Simulation summary

crystal	space group	system	functional	remark	result	observed
ZrSi3CGe3	Pmm2	-	DFT-r2SCAN	doubtful: it includes the strain energy of another functional's geometry	ΔEf 0.05 eV/atom	-
ordered Sc0.5Ga0.5N	R-3m	-	GW (G0W0@PBEsol)	-	calculated E_gap 2.63 eV	-
ordered SnS0.5Se0.5	R-3m	under biaxial strain of -0.5% in the (11-20) plane	DFT-PBEsol	without LO-TO splitting	maximum zone-center phonon frequency (no LO-TO splitting) 183 cm-1	-
B1 MgSe	-	-	WC	doubtful: it includes the strain energy of another functional's geometry	energy difference ΔE with respect to the wurtzite phase -48.74 meV per atom	-
γ-Ni	-	-	DFT-r2SCAN	-	mean density of states in a window of roughly ±0.2 eV centred on EF 1.213 states/eV per atom; average vF 3.599 10⁵ m/s; DOS spin polarization near EF -76.83 %; highest spin magnetic moment among all atomic sites 0.845 μ_B	ordered moment 0.6 μB (fcc, for Ni, 0 K, neutron diffraction)
rock-salt InN	Fm-3m	-	PW91	-	atomic volume 13.1 Å3/atom	InN (P63mc): volume 15.39 Å³/atom (diffraction)
LuNi2 Laves phase	Fd-3m	-1.6% uniaxial strain along [001]	DFT-PBE	-	mean density of states in a window of roughly ±0.2 eV centred on EF 0.674 states/eV per atom; strain energy 1.461 meV per atom; σ (uniaxial, tension positive) -1.785 GPa	-
ordered Sn0.125Ge0.875	P3m1	-	PET-MAD-S 1.6 (machine-learned potential)	-	ΔEf 0.04 eV/atom	-
In4Ga2P3As3	Cm	-2.25% uniaxial deformation along [001], cell otherwise fixed	MACE-MPA-0 (machine-learned potential)	-	strain energy 4.478 meV per atom; σ (uniaxial, tension positive) -2.485 GPa	-
2H-SnS2	P-3m1	-0.5% uniaxial strain along [1-100]	PBE+D3(BJ)	-	calculated minimum direct band gap 1.788 eV	unstrained SnS2 (P-3m1): smallest direct gap 2.88 eV (optical measurement)
Ge-IV	-	pressure: 2.5 GPa	DFT-PBE	-	atomic volume 21.2 Å3/atom	Ge (Fd-3m) at ambient pressure: volume 22.63 Å³/atom (diffraction)
ordered InP0.125As0.75Sb0.125	Pmm2	-	PET-OMAD-S (machine-learned potential)	without LO-TO splitting	maximum zone-center phonon frequency (no LO-TO splitting) 296 cm-1	-
ZrSeTe	P-6m2	under uniaxial strain of +2% in the [11-20] direction	PBE+D3(BJ)	doubtful	mean density of states in a window of roughly ±0.2 eV centred on EF 0.393 states/eV per atom	-
zinc-blende HgTe	-	+2.4% uniaxial deformation along [001], cell otherwise fixed	Stillinger-Weber (force field)	-	strain energy 3.367 meV per atom; σ (uniaxial, tension positive) 1.317 GPa	-
D019 Ti3Ga	-	-	DFT-PBEsol	-	atomic volume 15.7 Å3/atom	volume 16.54 Å³/atom (diffraction)
CoNiTe2	R-3m	-	PET-OMat-S (machine-learned potential)	-	bulk modulus K 86 GPa	-
Hf2Nb2MoC5	R-3m	fixed Ta2Nb2MoC5 cell	r²SCAN+rVV10	-	calculated E_gap 0.00 eV	-
wurtzite AlN	P63mc	under biaxial strain of +2% in the (0001) plane	DFT-PBE	-	atomic volume 11.0 Å3/atom	unstrained AlN (P63mc): volume 10.43 Å³/atom (diffraction)
VMoN2	P-3m1	P-3m1 ordered phase, 12% dissimilar pairs	DFT-PBE	-	calculated E_gap 0.00 eV	-
Mn3Fe3Cd2	P-6m2	-	DFT (LDA)	-	ΔEf 0.37 eV/atom	-
SiC	Imm2	-	MACE-MPA-0 (machine-learned potential)	doubtful: it relaxed to a cell whose proportions differ from the given one's by over 8%	ΔEf 0.37 eV/atom	SiC (3C, F-43m): formation enthalpy -62.7 kJ/mol, or -0.325 eV/atom (298 K)
beta-quartz SiO2	-	under biaxial strain of -1% in the (0001) plane	HSE06@PBE	-	calculated E_gap 7.46 eV	unstrained SiO2 (quartz, P3121): band gap 9.0 eV (approximate)
WTe2	-	2D sheet	DFT-r2SCAN	-	EA 3.75 eV	-
SnGeSiN4	Pm	-	DFT-PBE	doubtful	harmonic mean of the directional hole effective masses 1.872 mₑ	-
SnBiSbTe4	-	sheet, +3% uniaxial strain in its plane, at right angles to a shortest lattice vector, other dimensions held	DFT (LDA)	-	harmonic mean of the directional hole effective masses 0.397 mₑ	-
Pb3SSe2	C2/m	+1.2% biaxial strain in the (001) plane	DFT-r2SCAN	-	strain energy 1.866 meV per atom; mean biaxial stress (tension positive) 0.881 GPa	-
sulvanite (Cu3VS4)	-	-	DFT-PBEsol	without LO-TO splitting	maximum zone-center phonon frequency (no LO-TO splitting) 447 cm-1	-
CoZnSiO4	Imma	under biaxial strain of -2% in the (100) plane	DFT-PBEsol	-	total magnetic moment per atom 0.00 μB per atom	-
B1 CdSe	-	under uniaxial strain of +1.2% in the [111] direction	PW91	doubtful	mean density of states in a window of roughly ±0.2 eV centred on EF 0.191 states/eV per atom	-
MgGd4Ru	F-43m	-	PBE+U	-	ΔEf -0.19 eV/atom	-
H4CoO2BrCl	Cm	spins ferromagnetic	DFT-PBE	-	highest spin magnetic moment among all atomic sites 2.547 μ_B	-
L12 NbRu3	-	pressure: 10 GPa	optB88-vdW	-	calculated E_gap 0.00 eV	NbRu3 (phase not stated) at ambient pressure: band gap 0 eV (a metal, no gap)